First-principles data

HfWO5 (Pm) by PET-OMat-S (machine-learned potential) -> lowest optical-branch frequency at the BZ center (negative for an imaginary mode) 27.73 1/cm
trigonal ordered AlP0.5Sb0.5 (P3m1) by LDA -> lowest optical-branch frequency at the BZ center (negative for an imaginary mode) 65.21 1/cm
hexagonal NaO (P-62m), (11-20) biaxial strain, ε = -2.4% by GGA-PBE -> lowest optical-branch frequency at the BZ center (negative for an imaginary mode) 151.4 1/cm, direction-averaged optical dielectric constant 2.479, isotropically averaged refractive index n(λ → ∞) 1.575
cubic KAlO2 (Fd-3m) by GGA-PBEsol -> lowest optical-branch frequency at the BZ center (negative for an imaginary mode) -178.0 1/cm, direction-averaged optical dielectric constant 2.653
trigonal PbHgSTe (P3m1) by GGA-PBE -> lowest optical-branch frequency at the BZ center (negative for an imaginary mode) 11.79 1/cm
tetragonal CdTeMoO6 (P-421m), (001) biaxial strain, ε = +1.2% by PBE+D3(BJ) -> lowest optical-branch frequency at the BZ center (negative for an imaginary mode) 47.50 1/cm, direction-averaged optical dielectric constant 4.828, isotropically averaged refractive index n(λ → ∞) 2.197, extraordinary minus ordinary refractive index -0.243; vs expt.: unstrained CdTeMoO6 (P-421m): size of the birefringence = 0.2868 (at 514 nm, optically negative, ordinary less extraordinary index)
trigonal ZnGeN2 (P3m1), with the lattice vectors of ZnSiN2 by LDA -> lowest optical-branch frequency at the BZ center (negative for an imaginary mode) 113.9 1/cm
rhombohedral In2S3 (R-3c) by LDA -> lowest optical-branch frequency at the BZ center (negative for an imaginary mode) 61.69 1/cm
BiSbSe3 (R3m), +0.5% biaxial strain in the (0001) plane by PBE+D3(BJ) -> lowest optical-branch frequency at the BZ center (negative for an imaginary mode) 48.27 1/cm
CaZn2P2 (P-3m1), -2% biaxial strain in the (0001) plane by GGA-PBEsol -> lowest optical-branch frequency at the BZ center (negative for an imaginary mode) 90.40 1/cm, direction-averaged optical dielectric constant 11.35, isotropically averaged refractive index n(λ → ∞) 3.369
orthorhombic Na2GeO3 (Cmc21) by GGA-PBEsol -> lowest optical-branch frequency at the BZ center (negative for an imaginary mode) 131.3 1/cm, direction-averaged optical dielectric constant 2.735, isotropically averaged refractive index n(λ → ∞) 1.654; vs expt.: refractive index = 1.59 (orthorhombic, at 589 nm, single value)
trigonal Ga4PAs2Sb (P3m1) by GFN1-xTB (tight binding) -> lowest optical-branch frequency at the BZ center (negative for an imaginary mode) 26.64 1/cm
cubic ordered Al0.25In0.75As (P-43m) by GGA-PBEsol -> lowest optical-branch frequency at the BZ center (negative for an imaginary mode) 48.02 1/cm
tetragonal NbAs (I41md), (001) biaxial strain, ε = -2.4% by CHGNet 0.3.0 (machine-learned potential) -> lowest optical-branch frequency at the BZ center (negative for an imaginary mode) 84.61 1/cm
cubic AgCuPdGe (F-43m) by GGA-PBEsol -> lowest optical-branch frequency at the BZ center (negative for an imaginary mode) 121.1 1/cm
trigonal Mg3As2 (P-3m1), with the lattice vectors of Mg3Sb2 by PW91 -> lowest optical-branch frequency at the BZ center (negative for an imaginary mode) -123.8 1/cm
orthorhombic ordered ZnSe0.8Te0.2 (Imm2) by optB88-vdW -> lowest optical-branch frequency at the BZ center (negative for an imaginary mode) 38.80 1/cm
trigonal Ag2Bi3 (P-3m1) by PBE+D3(BJ) -> lowest optical-branch frequency at the BZ center (negative for an imaginary mode) 46.32 1/cm
3R-CuAlO2 by PBE+D3(BJ) -> lowest optical-branch frequency at the BZ center (negative for an imaginary mode) 150.4 1/cm, direction-averaged optical dielectric constant 5.646, isotropically averaged refractive index n(λ → ∞) 2.376, extraordinary minus ordinary refractive index -0.342; vs expt.: electronic permittivity = 3.6 (single crystal, along c, refractive index from interference fringes)
trigonal Cs3BiSbBr9 (P3m1) by PET-OMAD-S (machine-learned potential) -> lowest optical-branch frequency at the BZ center (negative for an imaginary mode) 10.66 1/cm
ZrMoN2 (P-6m2), +0.5% biaxial strain in the (0001) plane by vdW-DF-cx -> lowest optical-branch frequency at the BZ center (negative for an imaginary mode) 132.5 1/cm
AuCu3-type LaPd3 by r²SCAN -> lowest optical-branch frequency at the BZ center (negative for an imaginary mode) 96.04 1/cm
cubic KTaO3 (Pm-3m) by PET-MAD-S 1.6 (machine-learned potential) -> lowest optical-branch frequency at the BZ center (negative for an imaginary mode) -80.61 1/cm
rhombohedral TiSn3S8 (R-3m) by MACE-MPA-0 (machine-learned potential) -> lowest optical-branch frequency at the BZ center (negative for an imaginary mode) 53.30 1/cm